- ordered Mg0.25Zn0.75O (R3m, no. 160): DFT-PBEsol a-axis lattice constant 3.224 Å, c-axis length 31.45 Å, volumetric mass density 5.005 g cm⁻³, mean NN distance 1.968 Å, shortest nearest-neighbor distance 1.962 Å
- Ta7TiC8 (Pmmm, no. 47), tungsten atom occupying a tantalum lattice site (site 3 of 4), 7.14% W: DFT-PBE a-axis lattice constant 3.152 Å, cell length b 4.456 Å, c-axis length 12.60 Å, ⟨d⟩ from the doped site to its 6 NNs 2.225 Å, per-atom volume change ΔV/V0 -0.435 %
- delta-molybdenum mononitride (P63mc, no. 186): DFT-PBE a-axis lattice constant 5.754 Å, c-axis length 5.660 Å [observed: a = 5.742, c = 5.619 Å (hexagonal delta, powder XRD)]
- TaPtS3Se (P3m1, no. 156), arsenic atom occupying a sulfur lattice site (site 2 of 3), 1 in 12: PBE+D3(BJ) a-axis lattice constant 3.486 Å, c-axis length 10.84 Å, ⟨d⟩ from the doped site to its 3 NNs 2.473 Å, per-atom volume change ΔV/V0 -0.711 %
- Al4PAs2Sb (Pmm2, no. 25), selenium atom occupying a phosphorus lattice site, 1 in 4: DFT-PBEsol a-axis lattice constant 4.100 Å, cell length b 8.172 Å, c-axis length 5.688 Å, ⟨d⟩ from the doped site to its 4 NNs 2.556 Å, per-atom volume change ΔV/V0 0.545 %
- ordered Hf0.5Zr0.5O2 (P21/m, no. 11): DFT-PBEsol a-axis lattice constant 5.153 Å, cell length b 3.570 Å, c-axis length 7.137 Å, volumetric mass density 8.439 g cm⁻³, mean NN distance 2.064 Å, β (conventional cell) 90.01 deg
- fluorite-type lanthanum dihydride: DFT-PBEsol a-axis lattice constant 5.595 Å, volumetric mass density 5.344 g cm⁻³, mean NN distance 2.423 Å, shortest nearest-neighbor distance 2.423 Å [observed: a = 5.667 Å (fluorite, X-ray diffraction), density = 5.14 g/cm³ (fcc)]
- Cs2SiSe4 (P-1), Al substituting for Si, 1 in 4: DFT-PBEsol a-axis lattice constant 7.348 Å, cell length b 8.470 Å, c-axis length 9.646 Å, ⟨d⟩ from the doped site to its 4 NNs 2.392 Å, per-atom volume change ΔV/V0 -0.901 %
- indium(III) arsenide (P3m1, no. 156): DFT-PBEsol a-axis lattice constant 4.298 Å, c-axis length 7.062 Å
- ordered Hf0.5Zr0.5N (P-6m2, no. 187): DFT-r2SCAN a-axis lattice constant 3.159 Å, c-axis length 5.454 Å
- ZrTi2S6 (P-3m1), Br substituting for S (site 2 of 3), 16.7% Br: rev-vdW-DF2 a-axis lattice constant 3.464 Å, c-axis length 17.55 Å, ⟨d⟩ from the doped site to its 3 NNs 2.757 Å, per-atom volume change ΔV/V0 1.377 %
- WVS2Se2 (P3m1, no. 156), arsenic atom occupying a sulfur lattice site (next to 3 W), 12.5% As: PBE+D3(BJ) a-axis lattice constant 3.231 Å, c-axis length 12.04 Å, ⟨d⟩ from the doped site to its 3 NNs 2.533 Å, per-atom volume change ΔV/V0 -0.141 %
- Sc2MnSe4 (I41/amd, no. 141): DFT-PBE a-axis lattice constant 7.886 Å, c-axis length 11.13 Å
- IrCo2Ni (P3m1, no. 156): DFT-PBE a-axis lattice constant 2.615 Å, c-axis length 8.192 Å
- marcasite-type osmium diantimonide, tellurium atom occupying an antimony lattice site, 1 in 16: DFT-PBE a-axis lattice constant 6.005 Å, cell length b 6.743 Å, c-axis length 3.277 Å, ⟨d⟩ from the doped site to its 6 NNs 2.927 Å, per-atom volume change ΔV/V0 0.403 %
- Si4CGe3 (Amm2, no. 38): DFT-PBE a-axis lattice constant 3.755 Å, cell length b 7.532 Å, c-axis length 10.65 Å
- BaSrRu2O6 (Imm2, no. 44): DFT-PBE a-axis lattice constant 5.646 Å, cell length b 7.979 Å, c-axis length 5.691 Å
- InGaSe2 (I4/mcm): DFT-PBEsol a-axis lattice constant 7.906 Å, c-axis length 6.282 Å, volumetric mass density 5.795 g cm⁻³, mean NN distance 2.613 Å, Se–neighbour distance averaged over the 2 closest atoms 2.437 Å [observed: a = 8.051, c = 6.317 Å (X-ray diffraction)]
- ordered WS1.5Se0.5 (P3m1, no. 156): r2SCAN+D3(BJ) a-axis lattice constant 3.200 Å, c-axis length 12.56 Å
- HfS2, sheet: DFT-PBE a-axis lattice constant 3.643 Å, thickness t measured between outermost atomic centres 2.890 Å
- CuZnO2 (P3m1): DFT-r2SCAN a-axis lattice constant 3.190 Å, c-axis length 15.69 Å
- HfTaC2 (R-3m, no. 166): DFT-r2SCAN a-axis lattice constant 3.215 Å, c-axis length 31.49 Å
- CoPtNi (P2/m): DFT-PBE a-axis lattice constant 4.460 Å, cell length b 2.663 Å, c-axis length 6.407 Å, volumetric mass density 13.66 g cm⁻³, mean NN distance 2.547 Å, β (conventional cell) 92.13 deg
- MnFePtCo (P4mm, no. 99): DFT-PBE a-axis lattice constant 2.915 Å, c-axis length 6.253 Å, volumetric mass density 11.40 g cm⁻³, mean NN distance 2.534 Å, shortest nearest-neighbor distance 2.462 Å
- CdZn2Te3 (P3m1, no. 156), arsenic atom occupying a tellurium lattice site (next to 1 Cd and 3 Zn), 16.7% As: DFT-PBE a-axis lattice constant 4.394 Å, c-axis length 10.88 Å, ⟨d⟩ from the doped site to its 4 NNs 2.585 Å, per-atom volume change ΔV/V0 -4.303 %
- silicon: DFT-r2SCAN a-axis lattice constant 5.440 Å, volumetric mass density 2.318 g cm⁻³, mean NN distance 2.356 Å, Si–neighbour distance averaged over the 4 closest atoms 2.356 Å [observed: a = 5.431 Å (crystalline), density = 2.33 g/cm³ (cubic, 298 K)]
- Sr2HfTiO6 (I4/m, no. 87), phosphorus atom occupying an oxygen lattice site (4-fold site), 1 in 24: DFT-PBE a-axis lattice constant 5.800 Å, c-axis length 8.078 Å, ⟨d⟩ from the doped site to its 2 NNs 2.421 Å, per-atom volume change ΔV/V0 4.404 %
- CdS (Imm2), Mn substituting for Cd, under -1% of biaxial strain in the (110) plane, 1 in 16: DFT-PBEsol a-axis lattice constant 4.083 Å, cell length b 4.113 Å, c-axis length 5.775 Å, ⟨d⟩ from the doped site to its 4 NNs 2.380 Å, per-atom volume change ΔV/V0 -0.755 %
- Na9Cd2Ag16 (P-62m, no. 189), far pair: DFT-PBEsol a-axis lattice constant 8.450 Å, c-axis length 8.444 Å, minimum Cd–Cd separation 4.879 Å
- Sc2InN3 (P-3m1), Mg substituting for In, 1 in 8: DFT-r2SCAN a-axis lattice constant 3.226 Å, c-axis length 15.59 Å, ⟨d⟩ from the doped site to its 6 NNs 2.297 Å, per-atom volume change ΔV/V0 -0.683 %
- Bi2Sb2S3Te3 (Cm, no. 8), tin atom occupying a bismuth lattice site (next to 6 S), 1 in 6: PBE+D3(BJ) a-axis lattice constant 7.134 Å, cell length b 4.123 Å, c-axis length 19.09 Å, ⟨d⟩ from the doped site to its 6 NNs 2.823 Å, per-atom volume change ΔV/V0 -1.091 %
- HfPtBi (I4mm, no. 107): DFT-PBE a-axis lattice constant 3.415 Å, c-axis length 11.73 Å